First-principles data

Rb3TaO8 (space group I-42m), on the lattice of Cs3TaO8
functional: WC
theoretical lowest direct bandgap: 3.214 eV

CsKSnCl6 (space group F-43m, No. 216), uniaxially strained by -1.6% along [001]
functional: HSE06@PBE
theoretical lowest direct bandgap: 3.821 eV

Ni2AsSb (space group P-6m2), at 4 GPa
functional: GGA-PBEsol
DOS near E_F (about ±0.2 eV): 0.531 states/eV per atom
⟨v_F⟩: 5.771 10⁵ m/s

Sc2GaAlO6 (space group R3), +0.75% shear strain between [0001] and [1-100]
functional: MACE-MPA-0 (machine-learned potential)
energy difference ΔE with respect to the unstrained lattice: 0.160 meV per atom
shear stress component: 0.643 GPa

HfGeO4 (space group I-4m2, No. 119)
functional: AM05
lowest zone-centre optic mode frequency (negative when imaginary): 145.7 cm⁻¹
average high-frequency dielectric constant: 4.200
directionally averaged long-wavelength refractive index: 2.049
extraordinary minus ordinary refractive index: 0.012

CrSiTe3 (space group R-3)
functional: LDA
average volume per atom: 26 A^3/atom

19H-SiC, (10-10)-plane biaxial strain: +1%, cell clamped out of plane
functional: r²SCAN
theoretical electronic band gap: 2.2 eV
expt.: unstrained SiC (2H, P63mc): band gap 3.33 eV

CuSbPCl (space group P3m1)
functional: PBE+D3(BJ)
cell length a: 3.723 angstrom
length of lattice vector c: 6.801 angstrom
volumetric mass density: 5.121 g cm⁻³
mean nearest-neighbor separation: 2.545 angstrom

CaPbSn2O6 (space group P4/mmm, No. 123)
functional: GGA-PBE
theoretical electronic band gap: 1.3 eV

Ru3Sb (space group Pm-3m, No. 221)
functional: r²SCAN
DOS near E_F (about ±0.2 eV): 1.628 states/eV per atom
G_VRH: 70.11 GPa
Hill-averaged Young's modulus: 192.5 GPa
c11: 317.6 GPa
c12: 220.2 GPa
c44: 89.53 GPa

cubic perovskite BaZrO3
functional: GGA-PBE
average volume per atom: 15 A^3/atom
expt.: volume 14.73 Å³/atom (diffraction)

InP (space group P-6m2, No. 187)
functional: GGA-PBEsol
DOS near E_F (about ±0.2 eV): 0.480 states/eV per atom
⟨v_F⟩: 8.675 10⁵ m/s
G_VRH: 25.86 GPa
Hill-averaged Young's modulus: 69.46 GPa
energy difference ΔE with respect to the zincblende phase: 348.0 meV per atom
expt.: InP (F-43m): shear modulus 33 GPa, Young's modulus 89 GPa